Calculated properties

Crystal  Symmetry  Case  observed  Method  Remark  Result
Hg3ZnTe4  I-42m  -  -  r2SCAN+rVV10  -  formation energy -0.10 eV per atom
Na3SrB5O10  P-1  -  -  r2SCAN+rVV10  -  density 2.83 g/cm³; energy above competing phases 10 meV/atom; cohesive energy 6.08 eV/atom
Mo₂SBr₂  #63  -  -  r2SCAN+rVV10  or more  hole mass in the heaviest direction 50 mₑ
ZnTe  P6422  -  ZnTe (F-43m): volume = 28.08 Å³/atom (diffraction)  r²SCAN  -  volume 25.9 Å³ per atom
K₂TeSe₂  #36  -  -  r²SCAN  -  static dielectric constant 11.9
LiTiIn₄  #47  -  -  r²SCAN  -  density 6.54 g/cm³; energy above competing phases 185 meV/atom; cohesive energy 2.74 eV/atom; states at Fermi level 0.48 per eV per atom
K₄Mg₄H₃F₉  #223  -  -  r2SCAN, at 300 K with vibrations  -  volume at 300 K with vibrations by r2SCAN 13.02 Å³ per atom
alpha-PdCl2  Pnnm  temperature: 600, doping: 21  -  r²SCAN  -  theoretical band gap with spin-orbit coupling, negative for an overlap 0.98 eV
Th3GeC2  P63/mmc  -  -  PBEsol  -  formation energy -0.37 eV per atom
ZrBeSi  P-6m2  -  -  r²SCAN  -  formation energy -0.78 eV per atom
TaVO₅  #62  -  -  r2SCAN, at 0 K, by one route  -  spontaneous polarisation 0.0 μC/cm²
MgZnSn₂O₆  #146  -  -  r2SCAN, averaged at 300 K  -  mean hole mass 3.22 mₑ